{"formula": "MgSnO3 (magnesium metastannate)", "sg": "R3c", "xc": "HISS", "computed band gap by HISS [eV]": 5.16, "computed excess of the least direct gap over the band gap by HISS [eV]": 0.12, "experiment": "MgSnO3 (phase not stated): optical gap 3.38 eV (film, direct allowed, spray-deposited from 1:1 Mg:Sn solution, annealed at 500 C, Tauc plot)"}
{"formula": "In5CuSe8", "sg": "P-42m", "xc": "HISS", "computed band gap by HISS [eV]": 1.47, "computed excess of the least direct gap over the band gap by HISS [eV]": 0.00, "experiment": "In5CuSe8 (P-42m): band gap 1.32 eV (film)"}